formula; symmetry; case; theory; remark; result; expt.
CaRhNiGa2; I-4m2; -; PBEsol; -; "lowest optical-branch frequency at the BZ center (negative for an imaginary mode) 109.2 cm-1; ab-plane electron-phonon resistivity at 300 K 20.10 μΩ-cm; c-axis resistivity due to electron-phonon scattering at 300 K 12.35 μΩ-cm; electron-phonon coupling strength λ 0.301; electronic mean free path ℓ at 300 K 8.814 nm"; -
kesterite-type Cu2ZnSnS4; -; +3.6% biaxial strain in the (001) plane, other dimensions held; PBEsol; without LO-TO splitting; maximum zone-center phonon frequency (no LO-TO splitting) 304 cm-1; unstrained Cu2ZnSnS4 (I-4): highest zone-centre phonon = 352 cm⁻¹ (single crystal, polarised Raman scattering)
CsRbNa2Se2; P4mm; -; PBEsol; without LO-TO splitting; maximum zone-center phonon frequency (no LO-TO splitting) 194 cm-1; -
InAl3Te4; P63mc; -; PET-MAD-S 1.6+D3(BJ) (machine-learned potential); -; "second-order elastic constant C44 10.51 GPa; polycrystalline Poisson's ratio ν (Hill average) 0.233"; -
Mg3Pb2HgS6; P3m1; on the lattice of Mg3Cd2HgS6; vdW-DF; -; theoretical electronic band gap 1.00 eV; -
La4Se3O4; Amm2; -2.4% biaxial strain in the (010) plane; PET-MAD-S 1.6 (machine-learned potential); -; "E_strained − E_unstrained 10.82 meV/atom; ⟨σ_∥⟩ (tension positive) -3.560 GPa"; -
SrRhZnAl2; I4mm; -; HSE06; -; electronic density of states near the Fermi level (within about 0.2 eV) 0.479 states/eV per atom; -
Ga2PSb; Cm; -; HSE06; -; ΔE_f -0.31 eV/atom; -
In2ScAl2N5; R3m; on the lattice of In2GaAl2N5; HSE06; -; theoretical lowest direct bandgap 2.376 eV; -
VRhGe; F-43m; -; LDA (VWN); doubtful: the gap is so narrow that the bands may be inverted; harmonic average of the effective mass of holes over crystal directions 0.462 mₑ; -
AgAlGeO4; I-4; -; PBEsol; -; "lowest optical-branch frequency at the BZ center (negative for an imaginary mode) 64.67 cm-1; direction-averaged optical dielectric constant 3.383; n_∞ (orientational average) 1.839; refractive index difference n_e − n_o -0.001"; -
RbInW2O8; P-3m1; -; HLE17; -; theoretical electronic band gap 4.75 eV; -